First-principles data

| formula | symmetry | system | theory | remark | result | experiment |
|---|---|---|---|---|---|---|
| AuBO2 | R-3m | - | r2SCAN | doubtful: it includes the strain energy of another functional's geometry | ΔHf -0.5 eV per atom | - |
| hcp Mg | P63/mmc | +1% biaxial strain in the (0001) plane | EAM (force field) | - | strain energy per atom 1.271 meV per atom; average in-plane normal stress (+ tensile, − compressive) 0.889 GPa | - |
| LaLu2AlO6 | Pmn2_1 | - | PBEsol | - | ΔHf -3.3 eV per atom | - |
| germanium monoselenide | P6_3/mmc | - | rVV10 | - | shear sound speed (polycrystalline) 2.395 km/s; ΘD (elastic) 274.4 K | - |
| Ta2Cr3NbC6 | Pmmm | +1.5% uniaxial strain along [010], other dimensions held | PBEsol | - | spin polarization near the Fermi level 39.77 %; largest on-site spin moment 1.954 μB; strain energy per atom 3.985 meV per atom; uniaxial stress (tension positive) 8.770 GPa | - |
| CsCd4As3 | P4/mmm | - | PBE | - | volume per atom 29 A^3/atom | volume = 27.29 Å³/atom (200 K, diffraction) |
| HfMoN2 | P-6 | +1% uniaxial strain along [0001] | PBE | - | unit-cell parameter a 5.262 Å; cell length c 5.918 Å; calculated density 10.62 g/cm^3; ⟨dNN⟩ 2.071 Å; minimum first-shell coordination distance d_min of Mo 2.000 Å; distance from Mo to its farthest first-shell neighbor 2.191 Å | - |
| Sr2LaNbO6 | P4/mmm | - | PBE | - | volume per atom 16 A^3/atom | - |
| barium manganese trioxide | P6_3mc | +1.5% biaxial strain in the (0001) plane | WC | - | total magnetic moment per atom 0.6 μ_B/atom | - |
| MnCoSb2As2 | Pm | at 16 GPa | PET-OMat-S (machine-learned potential) | - | volume per atom 16 A^3/atom | - |
| Mo3Ru6Ni | P3m1 | +0.5% uniaxial strain along [1-100] | PBEsol | - | DOS near EF (about ±0.2 eV) 1.062 states/eV per atom; strain energy per atom 0.239 meV per atom; uniaxial stress (tension positive) 1.347 GPa | - |
| Al6P5As | Cm | - | WC | doubtful: it includes the strain energy of another functional's geometry | ΔHf -0.3 eV per atom | - |